Computed values

With r2SCAN, we obtain for hafnium tin oxide (HfSnO4) [Pmma, no. 51] (remark: doubtful: it includes the strain energy of another functional's geometry) a formation energy of -2.47 eV atom⁻¹. With PBE, we obtain for Pt-site Ag (Ag(Pt)) in NiAs-type PtSb [P63/mmc, no. 194] (1-in-16 replacement) a lattice parameter a of 4.228 Å, a c of 5.574 Å, a ⟨d_NN⟩ (dopant site, 8-fold coordination) of 2.858 Å and a volume change per atom of 0.731 %. Calculations on a (001) slab of B20 iron monosilicide (6.6 Å thick) with PBEsol yield a maximum local spin moment of 1.576 μB. With SCAN, we obtain for a (001) slab of stannous fluoride [P41212, no. 92] (10.6 Å thick) an EA of 2.41 eV. Calculations on Ge substituting for In in corundum-type In2O3 [R-3c] (1 in 16) with PBEsol yield a substitutional energy of 0.51 eV. Calculations on a neutral Li interstitial in BN [Fmm2] (24-atom cell) with rev-vdW-DF2 yield a maximum atomic displacement in the host lattice of 0.255 Å. Calculations on rutile germanium dioxide with LDA yield an average volume per atom of 9.1 Å³/atom. As measured, it has a volume of 9.22 Å³/atom (diffraction). With PBEsol, we obtain for GeSiN2O [P21, no. 4] a theoretical lowest direct band-gap energy E_dir of 3.730 eV.